When a sheet of TaScS4 in P2/m (1L) is calculated with DFT-LDA (remark: doubtful: the gap is so narrow that the bands may be crossed or inverted), the calculated band gap is 0.1 eV.
We ran GGA-PBEsol on BiYO2Se in Cmcm and found that its calculated band gap is 1.4 eV.
When RuCrNbTa(1 1 0) surface in P4mm (4.4 Å thin film) is calculated with PBEsol+SOC, the calculated band gap is 0.0 eV.
We ran HISS on Ni5GeAs2(0 0 1) surface in Immm (5.6 Å thin film) and found that its calculated band gap is 0.0 eV.
We ran HSE on FeLaSr2O6 in Fm-3m (remark: not the ground state; doubtful: two programs disagree under PBEsol) and found that its calculated band gap is 2.1 eV.
We ran HSE on Ba4H4Se4I3Br in Cm and found that its calculated band gap is 4.3 eV.
When Ga2Mg3Ba(1 1 0) surface in C2/m (8.8 Å thin film) is calculated with HSE03, the calculated band gap is 0.0 eV.
We ran GGA-PBEsol on Pd5Fe2 in C2/c and found that its calculated band gap is 0.0 eV.
When Tl2BeGeTe4(0 0 1) surface in I-42m (16.4 Å thin film) is calculated with HSE, the calculated band gap is 0.8 eV.
When RhMnHf2(1 1 0) surface in P4/mmm (4.5 Å thin film) is calculated with HSE, the calculated band gap is 0.0 eV.
When a sheet of Zr3TaS8 in R-3m (3 layers) is calculated with GGA-PBEsol, the calculated band gap is 0.0 eV.
We ran HSE on CdSiN2 in Pna21 and found that its calculated band gap is 2.9 eV.
When ordered PbS0.25Se0.75(1 0 0) surface in P2_1/m (8.6 Å thin film) is calculated with HISS, the calculated band gap is 1.9 eV.
Experiment gives bulk Si (diamond cubic, Fd-3m) a band gap of 1.17 eV (0 K, literature experimental gap versus temperature). We ran DFT-LDA on the (010) surface of Si in P21/m (3.8 Å film, hydrogen-capped) and found that its calculated band gap is 2.8 eV.
In the lab, bulk HfPbO3 (perovskite, Pbam) shows a band gap of 3.4 eV (optical measurement). When HfPbO3(1 1 0) surface in C2/m (11.2 Å thin film) is calculated with r²SCAN, the calculated band gap is 3.0 eV.
When Sn2HfSc3C2(11-20) surface in P3m1 (8.3 Å thin film) is calculated with r²SCAN, the calculated band gap is 0.0 eV.
We ran HSE on Ti2FeO5(0 0 1) surface in Cmcm (15.0 Å thin film) and found that its calculated band gap is 2.0 eV.
When Cu2Au3(0 0 1) surface in Immm (22.5 Å thin film) is calculated with r²SCAN, the calculated band gap is 0.0 eV.
When a (010) film of SnCu2S3 (with a thickness of about 11 Å, orientation given in the ordered crystal's own axes) is calculated with r²SCAN, the calculated band gap is 0.2 eV.
When HfMgAs in Fmmm is calculated with r²SCAN, the calculated band gap is 0.0 eV.
When a sheet of SnVS4 in C2/m (1L) is calculated with HISS (remark: doubtful: the cells may be in different spin or electronic states, so their differences needn't come from the stated change), the calculated band gap is 0.6 eV.
When CoMnTiGe(1 1 0) surface in F-43m (8.1 Å thin film) is calculated with GGA-PBEsol, the calculated band gap is 0.0 eV.
We ran r2SCAN-L on Cu3NiTi4 in Pmm2 and found that its calculated band gap is 0.0 eV.
We ran HSE on the (110) surface of TaRu3Al2 in P4/mmm (4.3 Å film) and found that its calculated band gap is 0.0 eV.